DFT results

crystal  symmetry  system  theory  remark  result  experiment
MoRh  P4/mmm, No. 123  -  r²SCAN  -  electronic DOS in a window of about ±0.2 eV centered on the Fermi energy 0.489 states/eV per atom; average Fermi velocity 7.608 10⁵ m/s  -
alpha-aluminum  -  at 4.5 GPa  GGA-PBE  -  cell volume per atom 15.6 Å³/atom  Al (Fm-3m) at ambient pressure: volume = 16.60 Å³/atom (diffraction)
Nb5N6  P63/mcm  -3% biaxial strain in the (0001) plane  MACE-MPA-0 (machine-learned potential)  -  cell volume per atom 10.9 Å³/atom  unstrained Nb5N6 (P63/mcm): volume = 11.02 Å³/atom (diffraction)
cubic perovskite yttrium orthoaluminate  -  -  HSE06@PBE  -  calculated minimum vertical band gap 5.338 eV  -
BaCoOSe  Cmcm  +1.2% biaxial strain in the (001) plane  GGA-PBEsol  -  unit cell dimension a 4.088 Å; unit-cell edge length b 12.96 Å; unit-cell edge length c 6.078 Å; crystallographic density Dx 6.009 g/cm^3; avg. NN distance rNN 2.278 Å; shortest Se–X distance (X in the first shell) 2.419 Å  -
monoclinic cobalt monogermanide  C2/m, No. 12  -  r²SCAN  -  electronic DOS in a window of about ±0.2 eV centered on the Fermi energy 0.488 states/eV per atom  -
trigonal platinum dibismuthide  P31m, No. 157  -  GGA-PBEsol  -  electronic DOS in a window of about ±0.2 eV centered on the Fermi energy 0.405 states/eV per atom  -
LiPt₂Ge  Fm3̄m, No. 225  -  DFT-LDA  -  cell volume per atom 13.3 Å³/atom  -
Al2CTe  R3m  -1% uniaxial strain along [1-100]  SevenNet-l3i5 (machine-learned potential)  -  cell volume per atom 18.4 Å³/atom  -
WS₂ (tungsten disulphide)  P6₃/mmc, No. 194  -2.4% biaxial strain in the (0001) plane  GW (G₀W₀@LDA)  -  calculated band gap 1.42 eV  unstrained WS2 (P63/mmc): band gap = 1.49 eV (scanning tunnelling spectroscopy)
TbFe₆Sn₄Ge₂  P6/mmm, No. 191  -  GGA-PBE  -  unit cell dimension a 5.300 Å; unit-cell edge length c 8.742 Å  -
Hf3Zr2N5  R-3m  -  PET-MAD-S 1.6 (machine-learned potential)  -  shear modulus (VRH average) 130.7 GPa; E_VRH 327.0 GPa; elastic modulus C11 383.3 GPa; elastic modulus C12 117.0 GPa; elastic modulus C13 157.0 GPa; elastic modulus C33 342.8 GPa  -
SnMgO₂  P2₁/m, No. 11  -  r²SCAN  -  enthalpy of formation -1.97 eV atom⁻¹  -
ordered AlP₀.₂As₀.₄Sb₀.₄  Cm, No. 8  -  HSE06@PBE  -  calculated minimum vertical band gap 1.750 eV  -
SnSi₂  P3m1, No. 156  -  GGA-PBE  -  cell volume per atom 25.0 Å³/atom  -
ordered Sn₀.₂Si₀.₁Ge₀.₇C  C2, No. 5  -  GGA-PBE  -  harmonic mean of the directional hole effective masses 0.360 m_e  -
B2 CoAl  Pm-3m  -  r²SCAN  -  bulk modulus 200 GPa  bulk modulus = 162 GPa (CsCl type)
Ti₅MnBi₂  I4/mcm, No. 140  -  GGA-PBE  -  unit cell dimension a 10.67 Å; unit-cell edge length c 5.312 Å  -
ordered Ge₀.₅Si₀.₅O₂  Cmmm, No. 65  +1% uniaxial strain along [100]  GGA-PBEsol  -  me* 0.33 m_e  -
rock-salt MgS  Fm-3m  +1.5% biaxial strain in the (001) plane  GGA-PBE  -  strain-induced change in total energy 3.675 meV atom⁻¹; average in-plane normal stress (+ tensile, − compressive) 2.134 GPa  -
Ge9Si  R3m  -  SevenNet-0 (machine-learned potential)  without LO-TO splitting  highest Γ-point phonon frequency 315 1/cm  -
NaCl-type strontia  -  -  HSE03  -  calculated minimum vertical band gap 4.595 eV  smallest direct gap = 5.79 eV (NaCl type, single crystal, 2 K, direct gap at X point)
alpha-quartz GeO2  P3121  -  SevenNet-l3i5 (machine-learned potential)  -  cell volume per atom 14.4 Å³/atom  volume = 13.53 Å³/atom (diffraction)
NbTiCSi  P4/mmm, No. 123  -  GGA-PBE  -  cell volume per atom 13.7 Å³/atom  -
Zr₂HfSnTe₈  -  nanosheet, -1.6% biaxial strain in its plane  GGA-PBE  -  avg. NN distance rNN 2.893 Å; thickness between the outermost atoms 3.633 Å; shortest Sn–X distance (X in the first shell) 3.020 Å; longest Sn bond length in the first coordination shell 3.040 Å  -
NiPt  P6̄m2, No. 187  +3.6% uniaxial strain along [0001], other dimensions held  DFT-LDA  -  electronic DOS in a window of about ±0.2 eV centered on the Fermi energy 1.825 states/eV per atom; average Fermi velocity 2.417 10⁵ m/s; spin polarization ratio near the Fermi energy -73.79 %; maximum local spin moment 0.773 μB; uniaxial stress (+ tensile, − compressive) 12.52 GPa  unstrained Ni0.5Pt0.5 (alloy, Fm-3m): ordered moment = 0.28 μB (for Ni, magnetic diffuse neutron scattering)
Hf₃WO₈  Pmmm, No. 47  -  vdW-DF-cx  doubtful  electronic DOS in a window of about ±0.4 eV centered on the Fermi energy 0.390 states/eV per atom  -
Ba₃ZrSn₂O₉  P4/mmm, No. 123  -  MACE-MPA-0 (machine-learned potential)  -  shear modulus (VRH average) 82.36 GPa; E_VRH 205.9 GPa; elastic modulus C11 254.0 GPa; elastic modulus C12 76.48 GPa; elastic modulus C13 78.71 GPa; elastic modulus C33 259.2 GPa  -
Mg3HgTe4  R3m  -  GGA-PBE  -  enthalpy of formation -0.69 eV atom⁻¹  -
ordered InP₀.₂₅As₀.₇₅  R3m, No. 160  at 2 GPa  GFN1-xTB (tight binding)  -  cell volume per atom 26.8 Å³/atom  -
ordered In₀.₇₅Ga₀.₂₅Se₀.₇₅S₀.₂₅  P3m1, No. 156  +1.5% biaxial strain in the (0001) plane, other dimensions held  PBE+D3(BJ)  -  strain-induced change in total energy 3.389 meV atom⁻¹; average in-plane normal stress (+ tensile, − compressive) 1.318 GPa  -
CdHgSTe  R3m  -  PBEsol+D3  -  lowest optical-branch frequency at the BZ center (negative for an imaginary mode) 14.46 1/cm  -